AgSbS (space group Pnma) by GGA-PBEsol → B0 50 GPa
TiMo5 (space group P2/m) by GGA-PBEsol → average volume per atom 15 Å3/atom
Ag3PO4 (space group P-3m1) by r²SCAN+D3(BJ) (remark: without LO-TO splitting) → ω_max(Γ) 1006 cm^-1
Sr2Ca4Te5Se (space group C2/m) by evGW0@r²SCAN → computed bandgap 3.1 eV
KAuO2 (space group C2/m) by r²SCAN → hole eff. mass (directional harmonic avg.) 1.653 m₀, optical transition energy (median) 6.316 eV
Mg3HfTi2N6 (space group C2/m) by PET-OMat-S (machine-learned potential) → average volume per atom 10 Å3/atom
AlAu2Cu9 (space group P-3m1) by optPBE-vdW → ΔEf -0.1 eV/atom
Hf2Al (space group P63/mmc) by GGA-PBEsol → average volume per atom 19 Å3/atom
PdSnSb2 (space group Cmmm) by PET-MAD-S 1.6 (machine-learned potential) → average volume per atom 25 Å3/atom
ordered W0.75Mo0.25Si2 (space group P4/mmm) by PET-OMAD-S (machine-learned potential) (remark: without LO-TO splitting) → ω_max(Γ) 424 cm^-1
Ti3RuCN3 (space group R3m) by HSE (remark: doubtful: it includes the strain energy of another functional's geometry) → ΔEf -1.2 eV/atom
Ag2NaInBr4 (space group P2/m), using the K2NaInBr4 cell parameters by TPSSh → computed smallest direct gap 3.135 eV
Ba4P2ClBr (space group P2/m) by r²SCAN+D3(BJ)-ATM → wavenumber of the lowest-lying optical phonon at the Brillouin zone centre (negative if imaginary) 52.35 cm^-1, average electronic part of the relative permittivity 5.074, long-wavelength index of refraction (isotropic average) 2.253
CaCo2B2O (space group I4/mmm) by r²SCAN → average volume per atom 10 Å3/atom
Ti2GeSi2 (space group Immm) by PET-OMat-S (machine-learned potential) → average volume per atom 16 Å3/atom
Ba3Sr4O7 (space group Immm), -1.2% [001] uniaxial strain by optB88-vdW → energy relative to the unstrained structure 1.082 meV atom⁻¹, σ (uniaxial, tension positive) -1.481 GPa
SrAlO3 (space group Pm-3m), under +1.5% shear between [110] and [001] by WC (remark: without LO-TO splitting) → ω_max(Γ) 663 cm^-1
low-temperature orthorhombic NaCN (space group Pmmn) by GGA-PBEsol → ΔEf -0.1 eV/atom; vs expt.: NaCN (cubic, Fm-3m): formation enthalpy = -87.49 kJ/mol
Sr3SSe2 (space group P-3m1) by r²SCAN → B0 47 GPa
PtTe2 (space group P-3m1) by HSE12 → computed bandgap 0.0 eV; vs expt.: PtTe2 (1T monolayer, P-3m1): band gap = 0.51 eV (monolayer, film, scanning tunneling spectroscopy)
CaMgSe2 (space group P4/mmm), -1.5% equibiaxial strain in (100), other strain components zero by HSE → computed smallest direct gap 2.322 eV
Sc2ZrZn (space group P4/mmm) by HSE (remark: doubtful: it includes the strain energy of another functional's geometry) → ΔEf -0.2 eV/atom
ZnHfSb (space group P4/nmm) by r²SCAN → wavenumber of the lowest-lying optical phonon at the Brillouin zone centre (negative if imaginary) 84.96 cm^-1
MnFeIn2 (space group P4/mmm) by GGA-PBEsol → total magnetic moment per atom 1.3 μ_B/atom
La2AgCd3 (space group P-6m2) by HSE → average volume per atom 26 Å3/atom
Cs2KZrOH5 (space group I4mm) by SevenNet-l3i5 (machine-learned potential) → ΔEf -0.6 eV/atom
W3NbC4 (space group P-6m2) by PET-OMat-S (machine-learned potential) → modulus of rigidity (Hill average) 230.2 GPa, Young's modulus (Voigt–Reuss–Hill average) 565.9 GPa, second-order elastic constant C11 631.8 GPa, second-order elastic constant C12 192.4 GPa, second-order elastic constant C13 165.3 GPa, second-order elastic constant C33 839.2 GPa
Sr2CoAuC (space group P4/mmm) by HSE → average volume per atom 22 Å3/atom
VMoN (space group P31m), on the lattice of TiMoN by r²SCAN (remark: doubtful) → room-temperature resistivity 98 μΩ cm
SnGe2C (space group R3m) by r²SCAN → cell parameter a 3.781 Å, c lattice constant 18.76 Å, density 5.919 g/cc, average nearest-neighbour interatomic distance 2.164 Å, smallest first-neighbour distance of tin 2.288 Å, longest Sn–X distance (X = first-shell neighbor) 2.288 Å
NbNi2 (space group Immm), +1.2% (001) biaxial strain by r²SCAN+rVV10 → computed bandgap 0.0 eV
SrYNO (space group P4/mmm) by GGA-PBEsol (remark: doubtful) → average electron effective mass 0.21 m₀